{"formula": "PbSiTeO6", "sg": "#188", "xc": "mBJ", "calculated bandgap energy [eV]": 3.80}
{"formula": "Cu2C2N2TeSe", "sg": "#156", "xc": "vdW-DF3-opt1", "calculated bandgap energy [eV]": 1.03}
{"formula": "Hf3Ge2", "sg": "#127", "case": "pressure: 5 GPa", "xc": "PBEsol", "calculated bandgap energy [eV]": 0.00, "lab value": "Hf3Ge2 (P4/mbm) at ambient pressure: band gap = 0 eV (metallic, no gap)"}
{"formula": "VZr2S4Se2", "sg": "#156", "case": "pressure: 6 GPa", "xc": "r2SCAN+rVV10", "calculated bandgap energy [eV]": 0.00}
{"formula": "In2Al3Y3N8", "sg": "#10", "case": "lattice fixed to that of Y3Sc3In2N8", "xc": "HSE06", "calculated bandgap energy [eV]": 2.58}
{"formula": "ZnCdMgSe3", "sg": "#186", "case": "pressure: 6 GPa", "xc": "DSH", "calculated bandgap energy [eV]": 2.86}
{"formula": "PbAl2MnO6", "sg": "#146", "xc": "LDA", "remark": "not the ground state", "calculated bandgap energy [eV]": 0.85}
{"formula": "Tl2RbAsF6", "sg": "Fm-3m", "case": "on the lattice of Cs2RbAsF6", "xc": "GW (G0W0 from PBEsol)", "calculated bandgap energy [eV]": 4.21}
{"formula": "Pb2BaTe3", "sg": "#164", "xc": "N12-SX", "calculated bandgap energy [eV]": 1.83}
{"formula": "NiPt3Co2Fe6", "sg": "#38", "case": "+1.5% (100) biaxial strain", "xc": "PBEsol", "calculated bandgap energy [eV]": 0.00}
{"formula": "W3TaS5Te3", "sg": "#156", "case": "-2.25% (0001) biaxial strain", "xc": "HSE06+D3(BJ)", "calculated bandgap energy [eV]": 0.00}
{"formula": "Zn2Be2NaP3", "sg": "#160", "case": "R3m site ordering, fraction of unlike pairs = 67%", "xc": "r2SCAN", "calculated bandgap energy [eV]": 0.63}